| compound | symmetry | system | method | remark | result | expt. |
|---|---|---|---|---|---|---|
| MgTe | R-3m | -2% uniaxial strain along [11-20] | HSE06+BSE | - | index of refraction n at a wavelength of 589 nm accounting for electron-hole attraction 2.632 | - |
| Mn2AlSi | P4/mmm | - | HSE06 hybrid DFT | - | electronic DOS in a window of about ±0.2 eV centered on the Fermi energy 0.292 states/eV per atom; spin polarization ratio near the Fermi energy -76.51 %; c44 59.00 GPa | - |
| orthorhombic AlInNSb | P222₁ | - | MACE-MPA-0 (machine-learned potential) | - | atomic volume 20.9 Å3/atom | - |
| rhombohedral CdMgS₂ | R3m | +1.5% biaxial strain in the (0001) plane | DFT-LDA | - | atomic volume 23.3 Å3/atom | - |
| Cr3WSb8 | P422 | - | HSE06 hybrid DFT | - | atomic volume 21.9 Å3/atom | - |
| hexagonal Au₃B₂Ba | P6/mmm | - | r2SCAN meta-GGA | - | crystal density 12.36 g/cm3; average distance from each atom to its closest neighbor 2.488 Å; a-axis lattice constant 6.084 Å; lattice parameter c 3.143 Å; ⟨d_NN⟩ (Au site, 4-fold coordination) 2.357 Å | - |
| tetragonal CCo₂RuSc | P4/mmm | -1% biaxial strain in the (001) plane | r2SCAN meta-GGA | - | a-axis lattice constant 3.799 Å; lattice parameter c 4.041 Å; crystal density 7.858 g/cm3; average distance from each atom to its closest neighbor 2.081 Å; shortest Ru–neighbor distance in the first coordination shell 2.020 Å; first-shell Ru bond distance (max.) 2.020 Å | - |
| monoclinic Cd₂CuInSe₄ | Cm | +1% biaxial strain in the (010) plane | HSE06 hybrid DFT | - | calculated bandgap 0.64 eV | unstrained Cd2CuInSe4 (alloy, F-43m): band gap 1.05 eV |
| cubic AuCa₂Si | Fm3̄m | - | GGA-PBEsol | - | electronic DOS in a window of about ±0.2 eV centered on the Fermi energy 0.506 states/eV per atom; Fermi velocity averaged over the Fermi surface 5.997 10⁵ m/s; ħω_p (directional average) 4.979 eV; orientation-averaged ρλ product 14.49 10⁻¹⁶ Ω m² | - |
| tetragonal CGa₂S | I4̄2d | -1.2% biaxial strain in the (100) plane | PET-OMAD-S (machine-learned potential) | - | atomic volume 15.4 Å3/atom | - |
| orthorhombic AgCuZr₄ | Cmmm | - | GGA-PBEsol | - | atomic volume 19.7 Å3/atom | - |
| rhombohedral Au₂In₂SbSn | R3m | - | r2SCAN+SOC | - | electronic DOS in a window of about ±0.2 eV centered on the Fermi energy 0.303 states/eV per atom | - |
| Be2ZnHgS4 | P-42m | - | HLE16 | - | hole effective mass m_h* harmonically averaged over directions 0.566 m₀ | - |
| 2H-tungsten diselenide | P6₃/mmc | +3% uniaxial strain along [11-20] | r2SCAN+rVV10 | - | energy difference ΔE with respect to the unstrained lattice 10.08 meV per atom; stress along the uniaxial loading direction (positive for tension) 5.065 GPa | - |
| wurtzite CdSe | P63mc | - | MACE-MPA-0 (machine-learned potential) | - | atomic volume 30.3 Å3/atom | volume 28.05 Å³/atom (diffraction) |
| orthorhombic CoHf₂N | Cmcm | -2.4% uniaxial strain along [010] | r2SCAN meta-GGA | - | electronic DOS in a window of about ±0.2 eV centered on the Fermi energy 0.626 states/eV per atom; energy difference ΔE with respect to the unstrained lattice 6.287 meV per atom; stress along the uniaxial loading direction (positive for tension) -6.192 GPa | - |
| tetragonal La₃RuZn₂ | P4/mmm | - | GGA-PBEsol | - | c33 77.29 GPa; c44 13.90 GPa; Poisson's ratio (Voigt–Reuss–Hill average) 0.390; longitudinal sound velocity v_l (polycrystalline) 3.292 km/s; v_t (polycrystal) 1.398 km/s; Θ_D (elastic) 163.1 K | - |
| MoRhAg | Imm2 | - | HSE06 hybrid DFT | without LO-TO splitting | highest phonon wavenumber at q = 0 (without LO–TO splitting) 229 cm^-1 | - |
| tetragonal AgAsLi₂S₄ | I4̄2m | - | HSE06 hybrid DFT | doubtful: it includes the strain energy of another functional's geometry | E_form -0.67 eV per atom | - |
| SrCaAu2Al2 | P-3m1 | on the lattice of SrCaAu2Ga2 | r2SCAN+D3(BJ)-ATM+SOC | - | electronic DOS in a window of about ±0.2 eV centered on the Fermi energy 0.571 states/eV per atom | - |
| tetragonal AuGaNSr₂ | P4/mmm | - | PET-OMat-S (machine-learned potential) | - | modulus of rigidity (Hill average) 23.27 GPa; Young's modulus (Voigt–Reuss–Hill average) 59.60 GPa; c11 85.07 GPa; c12 22.86 GPa; c13 26.52 GPa; c33 85.76 GPa | - |
| tetragonal CdCuY | I4mm | on the lattice of YAgCu | r2SCAN meta-GGA | - | electronic DOS in a window of about ±0.2 eV centered on the Fermi energy 0.512 states/eV per atom; Fermi velocity averaged over the Fermi surface 4.440 10⁵ m/s; ħω_p (directional average) 4.212 eV; basal-plane Drude plasma energy ħω_p 4.290 eV; c-axis unscreened plasma energy 4.051 eV; orientation-averaged ρλ product 15.53 10⁻¹⁶ Ω m² | - |
| tetragonal Ru₃Si₂Zn | P4/mmm | - | r2SCAN-L | doubtful: it includes the strain energy of another functional's geometry | E_form -0.39 eV per atom | - |
| tetragonal LiN₂Ta | I4̄2d | - | HSE06 hybrid DFT | - | calculated bandgap 3.00 eV | - |
| monoclinic PRuSe | P2₁/c | - | optPBE-vdW | - | calculated bandgap 0.24 eV | - |
| Sb4SeTe5 | C2/m | - | rev-vdW-DF2 | - | atomic volume 31.8 Å3/atom | - |
| monoclinic GaP₄Sc₃ | Pm | - | r2SCAN meta-GGA | - | atomic volume 22.4 Å3/atom | - |
| tetragonal Au₂GaLaZn | I4̄m2 | on the lattice of SrAu2ZnGa | r2SCAN meta-GGA | - | average distance from each atom to its closest neighbor 2.768 Å; ⟨d_NN⟩ (La site, 16-fold coordination) 3.477 Å | - |
| tetragonal AuCa₂Cu | P4/mmm | - | optPBE-vdW | - | electronic DOS in a window of about ±0.2 eV centered on the Fermi energy 0.729 states/eV per atom; Fermi velocity averaged over the Fermi surface 5.899 10⁵ m/s | - |
| trigonal F₆PbW | P312 | - | r2SCAN+SOC | - | E_form -2.42 eV per atom | - |
| hexagonal Ni₂Ge (dinickel germanide) | P6₃/mmc | - | PBEsol+DMFT | - | maximum long-time d-shell magnetic moment in the paramagnetic phase 0.082 μB; instantaneous d-shell moment (maximum over sites) 0.994 μB; quasiparticle mass enhancement 1.363 | - |
| rhombohedral CsScTe₂ | R3̄m | - | PET-MAD-S 1.6 (machine-learned potential) | - | E_form -1.51 eV per atom | - |